formula  space group  case  method  volume per atom [Å^3/atom]  experiment
La₃In₂Ga  #164  -0.75% [112̄0] uniaxial strain  HSE06  29.5  -
MnCoNi₄  #47  -  MACE-MPA-0 (machine-learned potential)  11.3  -
AuCd₂Ga  #160  -  MS-PBEl  21.6  -
BeZnTe2  Pmc21  -  PET-MAD-S 1.6 (machine-learned potential)  25.6  -
Sn₂GeSi  #156  -  HSE03  28.1  -
PdCo₃Si₄  #146  -  GFN1-xTB (tight binding)  12.3  -
B20 MnSi  P213  -  TPSS  11.3  volume 11.84 Å³/atom (diffraction)
La4Sc4SeS  C2/m  -  r2SCAN+rVV10  27.6  -
Sc3Zn2Ge  P-3m1  -  r2SCAN  18.4  -
Ti₅WZn₂  #139  -  PET-OMat-S (machine-learned potential)  16.2  -
V3Rh  Pm-3n  -  r2SCAN  13.4  volume 13.54 Å³/atom (diffraction)
Ba₂Cu₂STeSe  #8  -  r2SCAN  26.1  -
Y₃AuAg₂  #164  -  BEEF-vdW  24.2  -
TiAs2O6F2  P-3m1  -  SevenNet-0+D3(BJ) (machine-learned potential)  14.7  -
Cs2LaAgBr6  Fm-3m  -  MACE-MPA-0 (machine-learned potential)  39.5  -
SrCaYAgSe4  P2/m  -1.6% biaxial strain in the (001) plane  r2SCAN  25.9  -
Ti₂InZn  #123  -  MS1  17.1  -
ZrNb₂MoS₈  #156  -  rVV10  20.4  -
NbNi₂Zn  #123  -  SCAN  12.7  -
dolomite-type BaB₂SnO₆  -  -1% biaxial strain parallel to (0001)  r2SCAN+SOC  12.9  -
LuS₂  #12  -  PBEsol  20.9  -
AlTe  #12  -  r2SCAN+D3(BJ)  31.4  -
CuZnHgBS₄  #82  -  HSEsol  17.4  -
SnGe₂  #164  -  GFN1-xTB (tight binding)  27.0  -
GaAlNP  R3m  -  r2SCAN  15.3  -
Al₃As₂Sb  #119  at 4 gigapascals  r2SCAN  23.7  -
Sr2Ni2Ru2Si3Ge  C2  +0.75% biaxial strain in the (001) plane  PBEsol  17.3  -
PbB₂S₃F₂  #157  -  r2SCAN+rVV10  16.6  -
InGa₅P₃Sb₃  #156  -  MACE-MPA-0 (machine-learned potential)  26.3  -
Na₂GeBr₃Cl  #38  -  LDA  25.7  -
Cu₃AsTe₂Se₂  #5  -  HSEsol+SOC  23.2  -
Hf₂OSe  #160  -  r2SCAN  15.4  -